Simulation summary

crystal; symmetry; system; method; remark; result; experimental value
Ag9Li; #47; at the lattice parameters of Ag9Cu; rev-vdW-DF2; doubtful: the k-mesh, or the interpolation on it, may be too coarse; density of states within about 0.2 eV of the Fermi level 0.258 states/eV per atom; -
Bi2HgSn2; #139; -; HSE06; -; density of states within about 0.2 eV of the Fermi level 0.302 states/eV per atom; -
CoGeRuZr; #216; -; SCAN; -; "density of states within about 0.2 eV of the Fermi level 0.320 states/eV per atom; mean Fermi velocity 3.976 10⁵ m/s; spin polarisation near the Fermi level 98.62 %; largest spin moment on one atom 1.212 μB"; -
Ag; -; +1.5% (111) biaxial strain; HSE06; -; "density of states within about 0.2 eV of the Fermi level 0.238 states/eV per atom; mean Fermi velocity 16.09 10⁵ m/s"; -
Zr6ZnBi2; P-62m; -; mBEEF; -; density of states within about 0.2 eV of the Fermi level 0.544 states/eV per atom; -
Ag3Ta2; #139; at the lattice parameters of Ta2Cu3; OFR2; -; density of states within about 0.2 eV of the Fermi level 0.631 states/eV per atom; -
CsCl-type AlFe; -; -; LDA; -; "density of states within about 0.2 eV of the Fermi level 1.148 states/eV per atom; mean Fermi velocity 3.118 10⁵ m/s; spin polarisation near the Fermi level -63.27 %; largest spin moment on one atom 0.646 μB"; ordered moment 0 μB (for Fe)
Cr3Sb2V3; #155; -; MS-PBEl; -; density of states within about 0.2 eV of the Fermi level 0.785 states/eV per atom; -